Simulation summary

Ni2TiHfSi2 in R3m, -1.5% biaxial strain in the (0001) plane, other dimensions held; TM; theoretical smallest direct gap: 1.020 eV
TiLi2MgS4 in I-42m; HSE06; theoretical smallest direct gap: 3.500 eV; hole mass (harmonic mean over directions): 1.461 m_e
PdSrH6 in R-3m; DSH; theoretical smallest direct gap: 4.003 eV; median energy of the optical transitions: 6.636 eV
h-WO3 in P6/mmm, +3.38% shear strain between [1-100] and [0001]; DD-PBE0; theoretical smallest direct gap: 2.281 eV; vs experiment: unstrained WO3 (P21/c): smallest direct gap = 3.5 eV (direct optical gap, photoelectrochemical)
Pb2SeTe in P-3m1; PBEsol; theoretical smallest direct gap: 0.780 eV; vs experiment: PbSe0.5Te0.5 (alloy, Fm-3m): band gap = 0.3 eV (300 K, optical gap)
Ti2RuNiP2 in I-42d; HSE12s; theoretical smallest direct gap: 0.981 eV
W2SrBa3O6F8 in P1; r2SCAN0; theoretical smallest direct gap: 6.309 eV
LuKO2 in P63/mmc, at 5 GPa; OFR2; theoretical smallest direct gap: 4.052 eV